Calculations on SrO2 [No. 62] (at 10 GPa) with rMS-RPBEl yield an atomic volume of 13.4 Å³/atom. When SrO2 (I4/mmm) at ambient pressure is measured, the volume is 13.76 Å³/atom (diffraction).

With r2SCAN+rVV10, we obtain for Sb2B3N3P2 [No. 160] an atomic volume of 12.0 Å³/atom.

With vdW-DF-C09, we obtain for Pd4In3Sn2Sb [P3m1] an atomic volume of 21.4 Å³/atom.

Calculations on alpha-SeO2 with optB88-vdW yield an atomic volume of 15.1 Å³/atom. In the lab, it shows a volume of 14.65 Å³/atom (173 K, diffraction).

Calculations on Be4HgTe5 [No. 119] with GFN1-xTB (tight binding) yield an atomic volume of 23.3 Å³/atom.

Calculations on NaBaCoH6 [No. 216] with WC yield an atomic volume of 11.8 Å³/atom.

Calculations on BaGeBi2 [No. 63] with PET-MAD-S 1.6 (machine-learned potential) (remark: doubtful: it relaxed to a cell whose proportions differ from the given one's by over 8%) yield an atomic volume of 32.3 Å³/atom.

With r2SCAN, we obtain for HfCoGe [Pnma] (+1.5% biaxial strain in the (010) plane) an atomic volume of 15.1 Å³/atom.

With rVV10, we obtain for C2N2S [No. 61] (+2% biaxial strain in the (100) plane) an atomic volume of 17.3 Å³/atom. In experiments on unstrained C2N2S (Pbca), the volume is 18.88 Å³/atom (diffraction).

With r2SCAN+D3(BJ), we obtain for Sb3Te4 [No. 166] (at 4.5 GPa) an atomic volume of 29.2 Å³/atom.

With PBEsol, we obtain for LaRhSi2 [Cmcm] an atomic volume of 18.8 Å³/atom.

Calculations on HfZrSi2O8 [No. 6] with r2SCAN yield an atomic volume of 10.7 Å³/atom.

Calculations on PdN2F14 [No. 87] with r2SCAN+D3(BJ) yield an atomic volume of 12.4 Å³/atom.

Calculations on IrCu11 [No. 189] with PBEsol yield an atomic volume of 11.7 Å³/atom.

Calculations on Ag9Cu [No. 12] with r2SCAN yield an atomic volume of 16.8 Å³/atom.

With r2SCAN, we obtain for Hf4FeZn3 [No. 123] (spins alternating (100) planes) an atomic volume of 17.2 Å³/atom.

Calculations on Rh3Ni3Ag2Al8 [No. 123] with r2SCAN yield an atomic volume of 13.4 Å³/atom.

Calculations on NaSrLaBr6 [No. 143] with PET-MAD-S 1.6 (machine-learned potential) yield an atomic volume of 29.3 Å³/atom.

With rVV10, we obtain for C8H6CrSe4 [No. 2] an atomic volume of 15.9 Å³/atom.

With WC, we obtain for PtPbH6 [No. 166] an atomic volume of 9.8 Å³/atom.

Calculations on V7Ir [No. 139] with r2SCAN yield an atomic volume of 13.2 Å³/atom.

Calculations on Cu2MnAlO4 [No. 164] with CHGNet 0.3.0 (machine-learned potential) yield an atomic volume of 11.0 Å³/atom.

With HSE06+D3(BJ), we obtain for Ta2Se [No. 129] (-3% biaxial strain in the (001) plane) an atomic volume of 16.6 Å³/atom. Experimentally, unstrained Ta2Se (P4/nmm) has a volume of 18.67 Å³/atom (diffraction).

With r2SCAN, we obtain for NbV2P [Cmcm] an atomic volume of 14.0 Å³/atom.